Simulation summary

We ran HSE06 hybrid DFT on Cl6 Cs1 Pb1 Tl1 [P312] (+2% (11-20) biaxial strain, out-of-plane dimension fixed) and found that its theoretical bandgap energy is 3.0 eV. Measurements on Al0.5In0.5P (alloy, F-43m) find a smallest direct gap of 2.61 eV (film, 6e+17 carriers per cm³, p-type cladding layer in laser structure, photoreflectance). When Al1 In1 P2 [P-4m2] (biaxial ε_∥ = +3%, (100) plane) is calculated with GW (G0W0@HSE06), the theoretical bandgap energy is 2.1 eV. We ran GGA-PBEsol on La1 O1 Se2 Tl1 [Aem2] and found that its theoretical bandgap energy is 0.4 eV. We ran GW (G0W0@r2SCAN) on Ga2Sb2TeS3Se2 [P1] and found that its theoretical bandgap energy is 2.2 eV. We ran GW (G0W0@r2SCAN) on NaIrS2 [R-3m] and found that its theoretical bandgap energy is 1.9 eV. When Ag2 Ge1 P1 Sr1 [I4mm] is calculated with HSE06 hybrid DFT, the theoretical bandgap energy is 0.0 eV. When Cd1 Mg2 O6 Te1 [R3] is calculated with DD-PBE0, the theoretical bandgap energy is 4.7 eV. When Mg1 O2 Zn1 (alloy, P63mc) is measured, the band gap is 4.5 eV (film). When Mg1 O2 Zn1 [C2/m] is calculated with HSE06 hybrid DFT, the theoretical bandgap energy is 4.0 eV. We ran HISS on ZrRuAl [Cmcm] and found that its theoretical bandgap energy is 0.0 eV. When Sr2ZnTe2F2 [P-4m2] (+1.2% biaxial strain in the (100) plane) is calculated with DD-RSH-CAM, the theoretical bandgap energy is 3.1 eV. We ran rVV10+U+SOC on ilmenite nickel titanium oxide [R-3] (under uniaxial strain of -1.5% in the [0001] direction) (remark: not the ground state) and found that its theoretical bandgap energy is 3.0 eV. We ran HSE06 hybrid DFT on Ru1 V3 [Immm] and found that its theoretical bandgap energy is 0.0 eV.